Simulation summary

[HISS] Ti6AgIn (space group Pm-3), at 1.5 GPa: theoretical E_gap = 0.00 eV
[DFT-PBEsol] Y2PbC (yttrium lead carbide) (space group P63/mmc) (remark: without LO-TO splitting): top zone-centre optical mode = 488 cm-1
[DFT (LDA)] Ni3In (space group Pm-3m), +1.8% shear strain between [110] and [001]: theoretical E_gap = 0.00 eV; vs expt.: unstrained Ni3In (P63/mmc): band gap = 0 eV (a metal, no gap)
[DFT-r2SCAN] As2S2Se (space group Immm): density ρ = 4.458 g/cm³, mean distance to the closest neighbouring atom = 2.570 Å, a-axis length = 3.695 Å, cell parameter along the b axis = 5.117 Å, lattice parameter c = 11.54 Å, mean bond length between the As site and its 6 nearest neighbours = 2.593 Å
[DFT-r2SCAN] NbPt2Al (space group Fm-3m): theoretical E_gap = 0.00 eV
[DFT-r2SCAN] Cs2Cu2HfSe4 (space group P1): formation energy per atom = -1.07 eV per atom
[DFT-r2SCAN] TaRh (space group Pm-3m) (remark: doubtful: two programs disagree under PBEsol): optical reflectivity at a wavelength of 589 nm = 40.73 %, extinction coefficient k at 589 nm = 1.912, n at 193 nm = 1.464, extinction coefficient k at 193 nm = 3.059
[rMGGAC] MgHg3STe3 (space group R3m): directional harmonic mean hole mass ⟨1/mh*⟩⁻¹ = 0.179 m_e
[DFT-r2SCAN] Hf10Ga6N (space group P-31m), +1.5% shear strain between [11-20] and [1-100]: mean distance to the closest neighbouring atom = 2.568 Å, minimum first-shell distance around Ga = 2.726 Å, maximum first-shell Ga–neighbour separation r_max = 3.477 Å
[DFT-r2SCAN] Ag4Cd4Bi intermetallic (space group I4/mmm): density of electronic states g(E) within roughly 0.2 eV on either side of the Fermi level = 0.276 states/eV per atom
[r2SCAN+D3(BJ)] oxammite (C2H10N2O5), at a pressure of 8 GPa: theoretical E_gap = 3.55 eV
[DFT-PBEsol] Hg3Zn3SSe5 (space group P3m1): density ρ = 6.765 g/cm³, mean distance to the closest neighbouring atom = 2.498 Å, a-axis length = 4.114 Å, lattice parameter c = 20.51 Å, mean bond length between the Zn site and its 4 nearest neighbours = 2.481 Å
[DFT-PBEsol] Zn2HgTe3 (zinc mercury telluride) (space group P1), uniaxial strain ∥ [001]: +2.4%: atomic volume = 27.0 A^3/atom
[SevenNet-0 (machine-learned potential)] Ca4Mn3Zn intermetallic (space group Pmm2) (remark: doubtful: it relaxed to a cell whose proportions differ from the given one's by over 8%; without LO-TO splitting): top zone-centre optical mode = 178 cm-1
[MS1] Mg2Pb2SSe3 (space group P3m1): effective mass of electrons = 0.71 m_e
[DFT-r2SCAN] Sc2TiO (scandium titanium oxide) (space group P63/mmc), (0001) in-plane biaxial strain of +2%: a-axis length = 3.192 Å, lattice parameter c = 15.02 Å, density ρ = 3.855 g/cm³, mean distance to the closest neighbouring atom = 2.467 Å, minimum first-shell distance around O = 2.275 Å, maximum first-shell O–neighbour separation r_max = 2.275 Å
[DFT-r2SCAN] HfWO5 (hafnium tungsten oxide) (space group C2/m), +1% axial strain along [001] at fixed cross-section (remark: doubtful): effective mass of electrons = 1.32 m_e
[DFT-HSE06] MgHfNi4 (space group F-43m): Poisson's ratio νH in the Hill approximation = 0.314, longitudinal sound velocity vl (polycrystalline) = 5.277 km/s, transverse sound velocity vt of the polycrystalline aggregate = 2.750 km/s, elastic-constant Debye temperature TD = 389.5 K
[DFT-PBEsol] Hf4B3C (space group Pm-3m): density of electronic states g(E) within roughly 0.2 eV on either side of the Fermi level = 0.454 states/eV per atom, Voigt–Reuss–Hill shear modulus = 120.2 GPa, E_VRH = 300.1 GPa, C11 = 447.5 GPa, C12 = 73.92 GPa, C44 = 88.82 GPa
[DFT-PBEsol] Ba2HfO4 (barium hafnium oxide) (space group I4/mmm): Voigt–Reuss–Hill shear modulus = 62.70 GPa, E_VRH = 160.8 GPa, C11 = 251.3 GPa, C12 = 59.33 GPa, C13 = 70.58 GPa
[OFR2] YCu2GeP (space group I4mm) (remark: doubtful: it includes the strain energy of another functional's geometry): formation energy per atom = -0.59 eV per atom
[DFT-PBEsol] CaY3Al8 intermetallic (space group R3m), -3% (0001) biaxial strain, out-of-plane dimension fixed: density of electronic states g(E) within roughly 0.4 eV on either side of the Fermi level = 0.532 states/eV per atom, strain energy = 23.19 meV/atom, mean in-plane normal stress in the tension-positive convention = -6.617 GPa
[AM05] V3Ta2Al intermetallic (space group P4/mmm): atomic volume = 14.9 A^3/atom
[LDA (VWN)] AuBi (space group P21/m): density of electronic states g(E) within roughly 0.2 eV on either side of the Fermi level = 0.397 states/eV per atom, average vF = 10.09 10⁵ m/s
[TASK] CuAl2PSe2 (space group I-4m2): theoretical smallest valence-to-conduction band gap at the same k-point = 1.844 eV
[DFT (LDA)] V2P (divanadium phosphide) (space group I4/mcm): density of electronic states g(E) within roughly 0.2 eV on either side of the Fermi level = 1.006 states/eV per atom
[DFT-PBEsol] Ta7Pd6 intermetallic (space group R-3m): atomic volume = 16.2 A^3/atom
[HSE06+D3] C4H7BrINS2 (space group Cc), uniaxial strain ∥ [100]: -3%: theoretical smallest valence-to-conduction band gap at the same k-point = 3.659 eV
[DFT-PBEsol] RuAg2CuO4 (space group P2/m) (remark: doubtful): atomic volume = 12.3 A^3/atom
[optPBE-vdW] MnFe5Ni2 intermetallic (space group I4/mmm): density of electronic states g(E) within roughly 0.2 eV on either side of the Fermi level = 1.465 states/eV per atom, spin polarization ratio near the Fermi energy = -31.04 %, largest on-site spin moment = 2.406 Bohr magnetons
[DFT-PBEsol] Rh4Ru intermetallic (space group R-3m): atomic volume = 13.5 A^3/atom
[r2SCAN+D3(BJ)] CuSnO2 (space group C2/m), -3% biaxial strain in the (010) plane: a-axis length = 10.44 Å, cell parameter along the b axis = 5.159 Å, lattice parameter c = 5.442 Å, density ρ = 5.690 g/cm³, mean distance to the closest neighbouring atom = 1.993 Å, minimum first-shell distance around O = 1.925 Å